We ran PET-OMAD-S+D3(BJ) (machine-learned potential) on BiSb5Te6 [#156] and found that its c44 is 42.85 GPa.
We ran SevenNet-0 (machine-learned potential) on InGaAlAs3 [#156] and found that its c44 is 17.86 GPa.
When TiWCP [#160] is calculated with PET-MAD-S 1.6 (machine-learned potential), the c44 is 125.8 GPa, the Poisson's ratio (Hill) is 0.275, the longitudinal sound velocity vl (polycrystalline) is 6.318 km/s, the S-wave velocity of the polycrystalline material is 3.519 km/s and the Debye temperature ΘD from the average sound velocity is 500.1 K.
We ran PET-OMAD-S (machine-learned potential) on Au2CuInBi [#156] and found that its c44 is 11.04 GPa, its Poisson's ratio (Hill) is 0.446, its longitudinal sound velocity vl (polycrystalline) is 2.836 km/s, its S-wave velocity of the polycrystalline material is 0.887 km/s and its Debye temperature ΘD from the average sound velocity is 110.0 K.
When Cd2AsCl [P3m1] is calculated with DFT-PBEsol, the c44 is 6.76 GPa, the Poisson's ratio (Hill) is 0.400, the longitudinal sound velocity vl (polycrystalline) is 2.807 km/s, the S-wave velocity of the polycrystalline material is 1.148 km/s and the Debye temperature ΘD from the average sound velocity is 126.7 K.
We ran MACE-MPA-0 (machine-learned potential) on Hf2VNi [#123] and found that its c44 is 44.60 GPa, its Poisson's ratio (Hill) is 0.314, its longitudinal sound velocity vl (polycrystalline) is 3.987 km/s, its S-wave velocity of the polycrystalline material is 2.077 km/s and its Debye temperature ΘD from the average sound velocity is 268.9 K.
We ran DFT (r2SCAN) on half-Heusler ScPtSb and found that its c44 is 68.53 GPa, its Poisson's ratio (Hill) is 0.291, its longitudinal sound velocity vl (polycrystalline) is 4.681 km/s, its S-wave velocity of the polycrystalline material is 2.542 km/s and its Debye temperature ΘD from the average sound velocity is 304.2 K.
When LiNbO3-type LiTaO3 is calculated with DFT (r2SCAN), the c44 is 95.82 GPa, the Poisson's ratio (Hill) is 0.218, the longitudinal sound velocity vl (polycrystalline) is 5.884 km/s, the S-wave velocity of the polycrystalline material is 3.535 km/s and the Debye temperature ΘD from the average sound velocity is 531.4 K. As measured, it has a C44 of 96 GPa (single crystal, 298 K, constant electric field), a Poisson's ratio of 0.207 (trigonal, 298 K, Hill average of measured adiabatic single-crystal elastic constants), a longitudinal speed of sound of 6.19 km/s (acoustic velocity for backward Brillouin scattering), a transverse speed of sound of 3.514 km/s (trigonal, 298 K, Hill average of single-crystal elastic constants) and a Debye temperature of 504 K (from elastic constants, tantalum-rich crystal).
We ran MACE-MPA-0 (machine-learned potential) on Ag3BrI2 [#164] and found that its c44 is 8.26 GPa, its Poisson's ratio (Hill) is 0.389, its longitudinal sound velocity vl (polycrystalline) is 2.697 km/s, its S-wave velocity of the polycrystalline material is 1.150 km/s and its Debye temperature ΘD from the average sound velocity is 127.7 K.
We ran DFT (r2SCAN) on NbP [I41md] and found that its c44 is 100.8 GPa, its Poisson's ratio (Hill) is 0.255, its longitudinal sound velocity vl (polycrystalline) is 7.356 km/s, its S-wave velocity of the polycrystalline material is 4.217 km/s and its Debye temperature ΘD from the average sound velocity is 553.8 K. Experiment gives NbP (I41md) a C44 of 109 GPa (tetragonal non-centrosymmetric, single crystal, 77 K, ultrasound pulse-echo).
When Co6Ge2Si [P-6] is calculated with PET-OMat-S (machine-learned potential), the c44 is 95.47 GPa, the Poisson's ratio (Hill) is 0.297, the longitudinal sound velocity vl (polycrystalline) is 5.901 km/s, the S-wave velocity of the polycrystalline material is 3.169 km/s and the Debye temperature ΘD from the average sound velocity is 466.7 K.
When WS3 [#191] is calculated with PET-MAD-S 1.6 (machine-learned potential), the c44 is 18.08 GPa.
When ordered ScIn0.5Ga0.5O3 [#187] is calculated with SevenNet-0+D3(BJ) (machine-learned potential), the c44 is 71.91 GPa.
We ran DFT (r2SCAN) on 6R-CaGe2 [R-3m] and found that its c44 is 44.25 GPa, its Poisson's ratio (Hill) is 0.220, its longitudinal sound velocity vl (polycrystalline) is 4.983 km/s, its S-wave velocity of the polycrystalline material is 2.986 km/s and its Debye temperature ΘD from the average sound velocity is 343.7 K.
When ordered In0.5Ga0.5Se [#187] is calculated with PET-OMat-S+D3(BJ) (machine-learned potential), the c44 is 8.03 GPa and the Poisson's ratio (Hill) is 0.269.
We ran DFT (r2SCAN) on B1 ZrN and found that its c44 is 123.9 GPa, its Poisson's ratio (Hill) is 0.253, its longitudinal sound velocity vl (polycrystalline) is 8.082 km/s, its S-wave velocity of the polycrystalline material is 4.645 km/s and its Debye temperature ΘD from the average sound velocity is 669.6 K. Experimentally, it has a C44 of 138 GPa (rock salt), a Poisson's ratio of 0.25 and a Debye temperature of 515 K (calorimetric, heat capacity).
When hexagonal close-packed Al is calculated with PET-MAD-S 1.6 (machine-learned potential), the c44 is 17.24 GPa.
We ran PET-MAD-S 1.6 (machine-learned potential) on Ta3VS10 [P-4] and found that its c44 is 24.37 GPa, its Poisson's ratio (Hill) is 0.217, its longitudinal sound velocity vl (polycrystalline) is 3.579 km/s, its S-wave velocity of the polycrystalline material is 2.151 km/s and its Debye temperature ΘD from the average sound velocity is 249.1 K.
When InAlO3 [#160] (at the lattice parameters of GaAlO3) is calculated with SevenNet-0 (machine-learned potential), the c44 is 109.9 GPa, the Poisson's ratio (Hill) is 0.387, the longitudinal sound velocity vl (polycrystalline) is 7.970 km/s, the S-wave velocity of the polycrystalline material is 3.423 km/s and the Debye temperature ΘD from the average sound velocity is 536.9 K.
When VFe [#221] is calculated with DFT (LDA), the c44 is 75.30 GPa and the largest atomic spin magnetic moment is 0.720 μ_B. Experimentally, it has an ordered moment of 1.14 μB (CsCl type, ordered, for Fe, approximate, derived from sublattice moments of 80% ordered sample).
We ran MACE-MPA-0 (machine-learned potential) on HfZrTiN3 [#156] and found that its c44 is 148.7 GPa, its Poisson's ratio (Hill) is 0.277, its longitudinal sound velocity vl (polycrystalline) is 7.045 km/s, its S-wave velocity of the polycrystalline material is 3.910 km/s and its Debye temperature ΘD from the average sound velocity is 579.6 K.
When ScTaP2 [#187] (P-6m2 ordering, 5% unlike pairs) is calculated with PET-MAD-S 1.6 (machine-learned potential), the c44 is 107.0 GPa, the highest zone-center phonon frequency of the computed cell is 424.2 1/cm and the relative energy taking the P-6m2 atomic ordering with 30% unlike-species pairs as zero is 39.68 meV/atom.
When Ga2Al3As3Sb2 [R3m] is calculated with MACE-MPA-0 (machine-learned potential), the c44 is 24.79 GPa.
When Sr2TiSnO6 [P4/mmm] is calculated with rigid-ion Morse (force field), the c44 is 103.8 GPa.